DFT results

Ba2NiWO6 (space group Fm-3m)
functional: LDA+U
cell volume per atom: 13 A^3/atom
expt.: volume = 13.11 Å³/atom (diffraction)